Within PET-MAD-S 1.6 (machine-learned potential), Ag<sub>2</sub>Au<sub>2</sub>Sn [P3m1] (remark: without LO-TO splitting) is found to have a highest-frequency Γ mode without LO–TO splitting of 157 cm^-1. Within r2SCAN+rVV10, Ta3WTi2C6 [P-3m1] (-0.5% uniaxial strain along [11-20]) is found to have an average volume per atom of 11 Å³/atom. Within DFT (PBEsol), Hg<sub>5</sub>MgS<sub>3</sub>Se<sub>3</sub> [P3m1] is found to have a computed E<sub>gap</sub> of 0.0 eV. LiNbO3-type zinc metagermanate was studied in PET-OMat-S (machine-learned potential), where its average volume per atom equals 10 Å³/atom. cubic perovskite potassium metatantalate (+2% biaxial strain in the (110) plane, other dimensions held) was studied in MACE-MPA-0 (machine-learned potential), where its E<sub>strain</sub> equals 13.08 meV/atom and its half-trace of the in-plane stress tensor (compression negative) equals 7.674 GPa. YFeI [P-3m1] was studied in DFT-LDA, where its density of electronic states g(E) within roughly 0.2 eV on either side of the Fermi level equals 0.564 states/eV per atom, its spin polarization near the Fermi level equals 25.69 % and its largest local magnetic moment (spin contribution) equals 1.228 Bohr magnetons. As measured, unstrained Cu3AsS4 (Pmn21) has a volume of 18.27 Å³/atom (diffraction). luzonite Cu<sub>3</sub>AsS<sub>4</sub> (-1.2% biaxial strain in the (100) plane) was studied in DFT (PBEsol), where its average volume per atom equals 18 Å³/atom. Within DFT (PBEsol), Hf<sub>3</sub>V<sub>5</sub>Zn<sub>2</sub> [Amm2] is found to have a ρ of 9.754 g/cm^3, an average nearest-neighbor distance of 2.602 Å, a lattice constant a of 3.232 Å, a b-axis lattice constant of 4.393 Å, a unit-cell parameter c of 22.08 Å and an average nearest-neighbor distance at the 12-coordinate V site of 2.825 Å.